Simulation summary

Q: What does r2SCAN give for an interstitial hydrogen atom (H_{i}) in tetragonal TiVC2 (I41/amd)?
A: The binding energy of one added H atom is -1.45 eV, the volume that one added H atom takes up is 3.5 Å³ and the change of the cell's net moment with one H atom added is 0.00 μB.

Q: What does r2SCAN give for rhombohedral bismuth monotelluride (R-3m)?
A: The density is 7.77 g/cm³, the energy above competing phases is 52 meV/atom, the cohesive energy is 2.45 eV/atom and the states at Fermi level is 0.34 per eV per atom.
In the lab, BiTe (tsumoite, P-3m1) shows a density of 8.16 g/cm³ (measured specific gravity).

Q: What does r2SCAN give for ThCr2Si2-type NdIr2Si2?
A: The density is 11.38 g/cm³, the energy above competing phases is -103 meV/atom and the states at Fermi level is 0.39 per eV per atom.

Task: estimate the r2SCAN result for a neutral gallium vacancy (VGa) in triclinic La3Ga3Mo2O12 (P1) (under gallium-rich conditions).
Answer: formation energy -0.5 eV

Task: estimate the r2SCAN result for the (1 1 0) surface of tetragonal Mn5Pt5Sb4 (I-4).
Answer: work function 4.7 eV

Q: What does an optimally tuned hybrid (PBE-based) give for BaSrTiO4 (Pnma)?
A: The tuned share of exact exchange at short range is 23.5 % and the spread of the Wannier function that it's tuned on is 1.44 Å².

Task: estimate the r2SCAN result for orthorhombic diiron arsenide (Amm2).
Answer: shear modulus 51 GPa and Young's modulus 133 GPa

Task: estimate the r2SCAN result for tetragonal KYZrO4 (P-421m).
Answer: bulk modulus 94 GPa

Q: What does HSE06 give for AgGe(NH3)I3 (Cc)?
A: The calculated least direct gap is 2.15 eV, the density is 3.85 g/cm³ and the energy above competing phases is 50 meV/atom.

Task: estimate the r2SCAN+rVV10 result for hexagonal KBaPdTaO6 (P63mc).
Answer: formation energy -2.4 eV per atom

Q: What does r2SCAN give for tetragonal Ba2Ti4O7N (I4/mmm)?
A: The magnetic moment is 0.0 μB per atom.

Task: estimate the r2SCAN result for a neutral strontium vacancy (Vac_{Sr}) in tetragonal Na2SrV4O12 (P4/nbm) (under strontium-rich conditions).
Answer: formation energy 12.8 eV

Task: estimate the r2SCAN result for the (11-21) surface of trigonal Ba24HgHf5O36 (P-3).
Answer: surface energy 0.8 J/m²

Task: estimate the r2SCAN result for ThP2O7 (P21).
Answer: calculated band gap 6.0 eV

Task: estimate the r2SCAN result for orthorhombic GdLuAcO3N (Pnma).
Answer: bulk modulus 147 GPa

Q: What does evGW0 from r2SCAN give for monoclinic Rb4V2O7 (C2/m)?
A: The least direct gap by evGW0 is 6.68 eV.

Task: estimate the r2SCAN result for the (1 1 0) surface of tetragonal ZrPtAu (I4mm).
Answer: surface energy 1.5 J/m²

Q: What does r2SCAN+U give for monoclinic copper(I) vanadate (C2/c)?
A: The density is 5.53 g/cm³ and the energy above competing phases is 38 meV/atom.

Q: What does r2SCAN+rVV10 give for hexagonal zinc (P63/mmc) (face: (0 0 1)) (remark: with most of the surface rearranged)?
A: The share of the equilibrium shape on {0001} is 36 %.

Q: What does r2SCAN give for tetragonal BaIr8Ga6Bi2 (P4/mmm)?
A: The density is 13.92 g/cm³, the energy above competing phases is 52 meV/atom, the cohesive energy is 5.14 eV/atom and the states at Fermi level is 0.18 per eV per atom.

Q: What does r2SCAN+rVV10 give for a neutral copper vacancy (VCu) in tetragonal CuGa5Se4 (I-4) (under copper-rich conditions)?
A: The formation energy is 0.1 eV.

Q: What does r2SCAN+rVV10 give for monoclinic NH4Cd2F5 (P21/m)?
A: The bulk modulus is 72 GPa.

Task: estimate the DD-RSH-CAM with spin-orbit coupling result for tetragonal Cd4BeTe5 (I-4).
Answer: calculated band gap 2.0 eV

Q: What does r2SCAN give for trigonal Ti35N36 (P3m1)?
A: The mean surface energy of the equilibrium shape is 0.79 J/m², the share of the equilibrium shape on its main form of face is 81 %, the flatness of the equilibrium shape is 7.86, the elongation of the equilibrium shape is 1 and the formation energy of a 5 nm particle is -1.780 eV per atom.

Task: estimate the r2SCAN result for hexagonal MnV2Se3 (P63/mmc).
Answer: density 5.71 g/cm³, energy above competing phases 44 meV/atom and cohesive energy 4.34 eV/atom

Q: What does HSE06 give for orthorhombic zinc orthoborate (Pnnm)?
A: The magnetic moment is 0.0 μB per atom.

Q: What does r2SCAN give for tetragonal Hf8Cu5Pb2 (I4/mmm)?
A: The shear modulus is 44 GPa and the Young's modulus is 116 GPa.

Task: estimate the r2SCAN result for rutile magnesium fluoride.
Answer: volume 11 Å³ per atom
Experimentally, it has a volume of 10.87 Å³/atom (diffraction).

Task: estimate the r2SCAN+U result for monoclinic La2WO6 (P21/c).
Answer: volume 14 Å³ per atom
Experiment gives La2WO6 (Pmn21) a volume of 15.04 Å³/atom (298 K, diffraction).

Task: estimate the r2SCAN result for cubic Pt4HgSn7 (P-43m).
Answer: formation energy -0.4 eV per atom

Q: What does r2SCAN give for monoclinic Tl2ZnB2O5 (C2)?
A: The magnetic moment is 0.0 μB per atom.

Q: What does r2SCAN give for cubic Zr6PtCd (F4132)?
A: The density is 8.39 g/cm³, the energy above competing phases is 9 meV/atom, the cohesive energy is 5.47 eV/atom and the states at Fermi level is 0.96 per eV per atom.